Computed values

Calculations on CuPt-ordered Ga2PAs (uniaxial strain ∥ [11-20]: +1.5%) with MACE-MPA-0+D3(BJ) (machine-learned potential) (remark: without LO-TO splitting) yield a highest Γ-point phonon frequency of 347 cm⁻¹.

Calculations on NbW3S7Se (space group Pm, No. 6) with r²SCAN yield a density of states within about 0.4 eV of the Fermi energy of 0.220 states/eV per atom.

With PBEsol, we obtain for double perovskite Sr2CuTeO6 (+1.6% equibiaxial strain in (001)) a largest atomic spin magnetic moment of 0.602 μ_B, a ΔE vs. the undeformed cell of 3.355 meV atom⁻¹ and a mean in-plane stress σ∥ (positive = tensile) of 2.592 GPa. Measurements on unstrained Sr2CuTeO6 (tetragonal double perovskite, I4/m) find an ordered moment of 0.69 μB (powder, for Cu, 1.5 K, neutron diffraction).

With EAM (force field), we obtain for CsCl-type AlCo an arithmetic mean of the Voigt and Reuss shear moduli of 30.32 GPa, a Young's modulus E in the Hill approximation of 84.47 GPa, an elastic constant C11 of 140.6 GPa, an elastic constant C12 of 126.8 GPa, an elastic constant C44 of 71.41 GPa and a VRH Poisson's ratio of 0.393. When AlCo (Pm-3m) is measured, the Young's modulus is 294 GPa (B2).

Calculations on MgZnIn4O8 (space group F-43m) with PW91 yield a lowest zone-center optical phonon frequency (negative if imaginary) of 79.57 cm⁻¹.

With LDA, we obtain for Cu3Bi3Sn2 (space group P4mm) a density of states within about 0.2 eV of the Fermi energy of 0.476 states/eV per atom.

With rev-vdW-DF2, we obtain for Li7Sn2 (space group Cmmm, No. 65) a cell volume per atom of 18.2 Å³ per atom. In experiments on it, the volume is 17.84 Å³/atom (diffraction).

Calculations on SnGe (space group P-6m2) with LDA yield a density of states within about 0.2 eV of the Fermi energy of 0.057 states/eV per atom.

Calculations on B2 AuCd (+1% equibiaxial strain in (110), other strain components zero) with PET-OMAD-S (machine-learned potential) yield a ΔE vs. the undeformed cell of 2.640 meV atom⁻¹ and a mean in-plane stress σ∥ (positive = tensile) of 2.249 GPa.

Calculations on In2Al2GaAs5 (space group C2) with LDA (remark: doubtful: it includes the strain energy of another functional's geometry) yield a formation energy per atom of -0.33 eV atom⁻¹.

Calculations on reidite (ZrSiO4) (space group I4_1/a, No. 88) with PET-OMat-S (machine-learned potential) yield a cell volume per atom of 10.1 Å³ per atom. In the lab, it shows a volume of 9.81 Å³/atom (diffraction).

Calculations on ZrSi3O8 (space group C2, No. 5) (sheared by +3% between the [010] and [100] axes) with PBEsol yield a mean distance to the closest neighbouring atom of 1.650 Å, a minimum distance from O to its nearest neighbors of 1.619 Å and a distance from O to its farthest first-shell neighbor of 1.633 Å.